With MACE-MPA-0 (machine-learned potential), we obtain for CaIr2In9 (P6/mmm) (remark: without LO-TO splitting) a highest zone-center phonon frequency of 213 cm⁻¹. With DFT (r2SCAN), we obtain for monoclinic C6H8As2 (P2_1/c) (at 4 GPa) a mean electron effective mass of 0.40 electron masses. With hybrid DFT (HSE06), we obtain for WC-type TaN a calculated band gap of 0.00 eV. When TaN (ε, hexagonal, P-62m) is measured, the band gap is 0 eV (a metal, no gap). With PET-OMAD-S (machine-learned potential), we obtain for cubic Ag1 Ti7 (Fm-3m) a volume of 16.5 Å³ per atom. Calculations on Ti6Al2P (P-62m) with DFT-PBEsol yield a volume of 15.8 Å³ per atom. With hybrid DFT (HSE06), we obtain for orthorhombic Co2 Cr2 Nb3 V1 (Cmmm) (remark: doubtful: it includes the strain energy of another functional's geometry) a formation energy of 0.33 eV per atom. With DFT (r2SCAN), we obtain for tetragonal Ag1 Al5 Ti4 (P4/mmm) (+1.6% uniaxial strain along [001]) a reflectance at 589 nm of 51.26 %, a refractive index at 589 nm of 3.108, an extinction coefficient at 589 nm of 2.937, a refractive index at 193 nm of 1.468 and an extinction coefficient at 193 nm of 2.620. With DFT-PBEsol, we obtain for corundum-type In2O3 (-3% uniaxial strain along [1-100]) a volume of 12.7 Å³ per atom. Experiment gives unstrained In2O3 (R-3c) a volume of 12.61 Å³/atom (diffraction). Calculations on monoclinic Au1 I4 Tl1 (C2/m) with TASK yield an onset of strong absorption (10 per μm) of 1.468 eV, a reflectance at 589 nm of 24.59 %, a refractive index at 589 nm of 1.965, an extinction coefficient at 589 nm of 1.277, a refractive index at 193 nm of 2.194 and an extinction coefficient at 193 nm of 1.251. Calculations on orthorhombic F5 Hg2 K1 (Immm) with DFT-PBEsol yield a calculated smallest direct gap of 1.787 eV. Calculations on tetragonal Ag1 K5 O2 Pt1 (P4/mmm) with GAM yield an elastic constant C33 of 55.74 GPa, an elastic constant C44 of 8.15 GPa, a Poisson's ratio (Hill average) of 0.257, a longitudinal speed of sound in a polycrystal of 3.316 km/s, a transverse speed of sound in a polycrystal of 1.897 km/s and an elastic Debye temperature of 199.5 K. Calculations on FePd2Ni (I4/mmm) with PET-OMat-S (machine-learned potential) yield a shear modulus (Hill average) of 75.30 GPa, a Young's modulus (Hill average) of 190.9 GPa, an elastic constant C11 of 201.3 GPa, an elastic constant C12 of 98.41 GPa, an elastic constant C13 of 109.3 GPa and an elastic constant C33 of 195.2 GPa.